DFT results

## wurtzite InSb (P63mc)
PBE+D3(BJ) results
bulk modulus B: 42 GPa
observed: InSb (F-43m): bulk modulus = 48.1 GPa (single crystal, 0 K, ultrasonic pulses)

## SnRuBa$_2$O$_6$ (P4/mmm), uniaxial strain ∥ [100]: -1%
DFT-PBE results
c lattice constant: 4.100 Å
density ρ: 7.064 g/cm3
average distance from each atom to its closest neighbor: 2.207 Å
shortest O–neighbor distance in the first coordination shell: 2.028 Å
distance from O to its farthest first-shell neighbor: 2.087 Å
average Poisson strain: 0.233 %

## NbZrN$_2$ (I4$_1$/amd), +3% (001) biaxial strain
DFT (LDA) results
unit-cell parameter a: 4.578 Å
c lattice constant: 8.776 Å
density ρ: 7.660 g/cm3
average distance from each atom to its closest neighbor: 2.185 Å
shortest Nb–neighbor distance in the first coordination shell: 2.177 Å
distance from Nb to its farthest first-shell neighbor: 2.289 Å

## cubic PbTiO3 (Pm-3m), started as Pmmm
DFT (LDA) results
formation energy from the elements: -2.57 eV atom⁻¹
observed: PbTiO3 (distorted CaTiO3 type, P4mm): formation enthalpy = -286.5 kcal/mol (298 K)

## PtWTe$_4$ (Cm), under 3 GPa
PBE+D3(BJ) results
atomic volume: 23.9 A^3/atom

## AlIn$_2$Sb$_3$ (I-4m2)
PBE+D3(BJ) results
remark: without LO-TO splitting
maximum zone-center phonon frequency (no LO-TO splitting): 312 cm⁻¹

## In$_5$As$_3$Sb$_2$ (R3m)
DFT-PBE results
density ρ: 5.351 g/cm3
average distance from each atom to its closest neighbor: 2.716 Å
unit-cell parameter a: 4.505 Å
c lattice constant: 55.21 Å
mean bond length between the In site and its 4 nearest neighbours: 2.761 Å

## gallium nitride, under 3 GPa
GW (G0W0 from PBE) results
calculated band-gap energy: 2.97 eV
observed: GaN (wurtzite, P63mc) at ambient pressure: band gap = 3.39 eV (298 K)